With DFT-HSE06, we obtain for Au2SeCl2 (space group P-1, No. 2) a calculated min. direct gap of 1.309 eV and an orientationally averaged effective hole mass (harmonic average) of 0.563 mₑ.
Calculations on a (11-20) slab of CsScCdBr6 (cesium scandium cadmium bromide) (space group P312, No. 149) (7.0 Å film) with DFT-HSE06 yield a calculated min. direct gap of 4.576 eV.
With DFT-HSE06, we obtain for the (110) surface of KO (space group Cmce) (4.8 Å film) a calculated min. direct gap of 2.262 eV.
With r2SCAN+D3(BJ), we obtain for PH4I (space group P4/nmm, No. 129) a calculated min. direct gap of 4.337 eV.
With r2SCAN+rVV10, we obtain for a (001) slab of In2SnO5 (indium tin oxide) (space group Cmcm, No. 63) (15.7 Å film) a calculated min. direct gap of 1.867 eV.
Calculations on a (100) slab of Fr2RbNbTe4 (francium rubidium niobium telluride) (space group I-42m, No. 121) (18.4 Å film) with BEEF-vdW (remark: doubtful: the cells may differ in a second way, such as a distortion that only some of them made, so their differences needn't come from the stated change) yield a calculated min. direct gap of 1.182 eV.
Calculations on a sheet of MgMoO4 (space group C2/c) (1 layer) with DFT (LDA) yield a calculated min. direct gap of 3.277 eV. In the lab, bulk MgMoO4 (C2/m) shows a band gap of 4.97 eV (single crystal, optical absorption edge).
Calculations on a 2D form of Hf3S3Se2Te (space group R3, No. 146) (2 layers) with r2SCAN+rVV10 yield a calculated min. direct gap of 1.580 eV.